Calculated properties

formula & symmetry & case & experiment & theory & remark & result \\
\hline
trigonal HfSSe & No. 156 & uniaxial strain ε = -3% along [0001] & - & rev-vdW-DF2 & without LO-TO splitting & maximum zone-center phonon frequency (no LO-TO splitting) 302 cm^-1 \\
rhombohedral PdAuAgPb & No. 166 & under 5 GPa & - & PET-OMAD-S (machine-learned potential) & - & volume per atom 18 Å3/atom \\
trigonal Ca3O2Se & No. 164 & - & - & LAK & - & ΔH_f -2.7 eV per atom \\
Lu4PdCd & F-43m & - & - & DFT (PBEsol) & - & density of electronic states g(E) within roughly 0.4 eV on either side of the Fermi level 0.881 states/eV per atom \\
YNbO4 & P-4m2 & - & YNbO4 (M fergusonite (monoclinic), C2/c): highest zone-centre phonon = 815 cm⁻¹ (powder, Raman-active modes only, Raman spectroscopy) & DFT (PBEsol) & without LO-TO splitting & maximum zone-center phonon frequency (no LO-TO splitting) 647 cm^-1 \\
tetragonal PbSn4Se5 & No. 139 & - & - & DFT (PBE) & - & volume per atom 28 Å3/atom \\
BaSrZrNbO6 & F-43m & - & - & DFT (PBE) & - & volume per atom 14 Å3/atom \\
monoclinic ScGaO3 & No. 15 & - & - & MACE-MPA-0 (machine-learned potential) & - & G_VRH 42.38 GPa; Young's modulus E in the Hill approximation 112.8 GPa; polycrystalline Poisson's ratio ν (Hill average) 0.330; polycrystalline longitudinal elastic wave velocity v_l 6.360 km s⁻¹; transverse acoustic velocity v_T in polycrystalline form 3.201 km s⁻¹; Debye temperature derived from elastic moduli 453.8 K \\
monoclinic AlB3As4 & No. 12 & - & - & GFN1-xTB (tight binding) & - & volume per atom 15 Å3/atom \\
rutile TiO2 & - & uniaxial strain ε = -1.6% along [001] & unstrained TiO2 (P42/mnm): volume = 10.39 Å³/atom (diffraction) & DFT (PBE) & - & volume per atom 11 Å3/atom \\
Li2MnV3O8 & R3m & at 2 GPa, started as R3m & - & DFT (PBE) & - & a 5.767 Å; lattice parameter c 14.71 Å; ρ_calc 4.111 g/cc; average nearest-neighbor distance ⟨d_NN⟩ 1.937 Å; min. NN distance for V 1.889 Å \\
epsilon-TiH2 & No. 139 & - & - & DFT (PBEsol) & doubtful & mean magnitude of the group velocity on the Fermi surface 2.403 10⁵ m/s \\
monoclinic ordered Hf0.5Ti0.5O2 & No. 11 & uniaxial strain ε = +2.4% along [010] & unstrained Hf0.5Ti0.5O2 (Pbcn): density = 7.21 g/cm³ & DFT (PBEsol) & - & a 5.605 Å; lattice constant b 3.419 Å; lattice parameter c 7.140 Å; ρ_calc 7.533 g/cc; average nearest-neighbor distance ⟨d_NN⟩ 1.962 Å; minimum distance from Hf to its nearest neighbors 2.033 Å \\
monoclinic AlCl3 & No. 12 & +1% axial strain along [010] at fixed cross-section & - & PBE+D3(BJ) & without LO-TO splitting & maximum zone-center phonon frequency (no LO-TO splitting) 438 cm^-1 \\
cubic Fe3RhN & No. 221 & - & net moment = 1.66 μB/atom (from the saturation magnetisation) & r2SCAN meta-GGA & - & magnetic moment per atom 1.9 μB per atom \\
rhombohedral ordered CdS0.4Se0.2Te0.4 & No. 160 & (0001) in-plane biaxial strain of -1% & - & DFT (PBEsol) & - & strain-induced change in total energy 1.767 meV/atom; average in-plane stress (σ_xx + σ_yy)/2 (tensile > 0) -0.821 GPa \\
InP3O9 & Cc & - & - & DFT (PBE) & doubtful & m_h* (harmonic average over directions) 3.448 mₑ \\
hexagonal BaAlSi & No. 187 & - & - & vdW-DF2 & - & volume per atom 30 Å3/atom \\
orthorhombic ordered CsGeBr1.5I1.5 & No. 47 & under 1.5 GPa & - & DFT (PBE) & - & calculated VBM–CBM gap 0.3 eV \\
tetragonal KLaSn2O6 & No. 123 & - & - & PBEsol+SOC & - & electron band mass 0.21 mₑ \\
monoclinic Zr6CN5 & No. 10 & - & - & SCAN & doubtful: it includes the strain energy of another functional's geometry & ΔH_f -1.9 eV per atom \\
Sb4Se3Te3 & Pmn21 & - & - & PBE+D3(BJ) & - & m_h* (harmonic average over directions) 0.755 mₑ \\
tetragonal RuCoAl2 & No. 123 & - & - & DFT (PBEsol) & - & density of electronic states g(E) within roughly 0.2 eV on either side of the Fermi level 0.579 states/eV per atom; mean magnitude of the group velocity on the Fermi surface 3.792 10⁵ m/s \\
tetragonal CoNiAl2 & No. 123 & (110) in-plane biaxial strain of -2.4% & - & DFT (PBE) & - & a 4.098 Å; lattice parameter c 2.818 Å; ρ_calc 6.032 g/cc; average nearest-neighbor distance ⟨d_NN⟩ 2.487 Å; minimum distance from Co to its nearest neighbors 2.487 Å; distance from cobalt to the furthest atom in its first coordination sphere 2.487 Å \\